Calculated properties

formula; symmetry; case; method; remark; result; measured
SnGe3S2Se2; R3m; at 3 GPa; DFT (r2SCAN); without LO-TO splitting; highest phonon wavenumber at q = 0 (without LO–TO splitting) 268 cm-1; -
CuIrBa2; R3m; at a pressure of 2 GPa; hybrid DFT (HSE06); doubtful; mean Fermi velocity ⟨v_F⟩ 3.308 10⁵ m/s; -
CrB-type VB; -; -1.2% (100) biaxial strain; PET-OMAD-S (machine-learned potential); without LO-TO splitting; highest phonon wavenumber at q = 0 (without LO–TO splitting) 809 cm-1; -
ZnPb3STe2Se; Pm; under uniaxial strain of -2.4% in the [001] direction; HSE03; -; calculated direct band gap 1.105 eV; -
Cd3Zn2SSe4; Imm2; -0.75% (001) biaxial strain; Stillinger-Weber (force field); -; atomic volume 24.8 Å3/atom; -
Sr6SeSTe4; C2/m; -; vdW-DF-cx; -; hole conductivity effective mass (directional harmonic mean) 0.383 m₀; -
BaIrSnO6; P312; on the lattice of BaIrGeO6; DFT (r2SCAN); -; net magnetic moment μ 0.33 μB/atom; -
Sr6Ir3ZnCd2; Cm; -; DFT (r2SCAN); -; compression modulus 24 GPa; -
BeCd3TeS3; R3m; on the lattice of BeHg3TeS3; hybrid DFT (HSE06); without LO-TO splitting; highest phonon wavenumber at q = 0 (without LO–TO splitting) 441 cm-1; -
TiZrHfS6; P312; lattice fixed to that of HfZrTiSe6; rVV10; without LO-TO splitting; highest phonon wavenumber at q = 0 (without LO–TO splitting) 301 cm-1; -
Au3Sn6BiSb2; C2/m; -0.75% uniaxial strain along [001]; hybrid DFT (HSE06); -; calculated band gap 0.00 eV; -
Mg2Hg2Se3Te; R3m; +2% biaxial strain in the (11-20) plane, other dimensions held; DFT (r2SCAN); -; "mean NN distance 2.663 Å; shortest Se nearest-neighbour distance 2.612 Å; first-shell Se bond distance (max.) 2.731 Å"; -
IrPt3Si2; Cm; -; DFT (r2SCAN); -; atomic volume 15.1 Å3/atom; -
CsSiS3; P-1; -; mTASK; -; calculated band gap 3.78 eV; -
chalcopyrite ZnGeAs2; -; -; DFT-LDA; without LO-TO splitting; highest phonon wavenumber at q = 0 (without LO–TO splitting) 275 cm-1; highest zone-centre phonon 276 cm⁻¹ (room-temperature micro-Raman)
NaGaGeSe2S2; C2; -; DFT (PBEsol); -; "mean high-frequency relative permittivity 5.580; isotropically averaged refractive index n(λ → ∞) 2.362"; -
Pd2NiTi3Ge3; Amm2; under uniaxial strain of +3% in the [100] direction; DFT (r2SCAN); -; "near-Fermi-level density of states (DOS, window half-width ≈ 0.2 eV) 0.543 states/eV per atom; total energy per atom referenced to zero strain 6.117 meV atom⁻¹; uniaxial stress (+ tensile, − compressive) 4.443 GPa"; -
Ga6RhSr; P4/mmm; -; r2SCAN+SOC; -; heat of formation -0.50 eV atom⁻¹; -
Ru6NbTi; P4/mmm; -; DFT (PBEsol); -; "near-Fermi-level density of states (DOS, window half-width ≈ 0.2 eV) 1.208 states/eV per atom; Hill shear modulus 130.2 GPa; aggregate Young's modulus Y (VRH) 339.1 GPa; single-crystal elastic constant C11 408.5 GPa; single-crystal elastic constant C12 218.5 GPa; single-crystal elastic constant C13 230.5 GPa"; -
NbTiGe; I4/mmm; -; DFT (PBEsol); -; min. optical phonon freq. at Γ (imag. as negative) 114.5 cm-1; -
In2SeS; R3m; -; DFT-LDA; -; atomic volume 26.1 Å3/atom; -
Cd3ZnSr2Ge2Si2; C2; -; hybrid DFT (HSE06); -; atomic volume 22.5 Å3/atom; -
V3CrW2; Amm2; -; DFT (PBEsol); -; compression modulus 250 GPa; -
B2 CuY; -; -; SCAN+rVV10; -; near-Fermi-level density of states (DOS, window half-width ≈ 0.4 eV) 0.585 states/eV per atom; -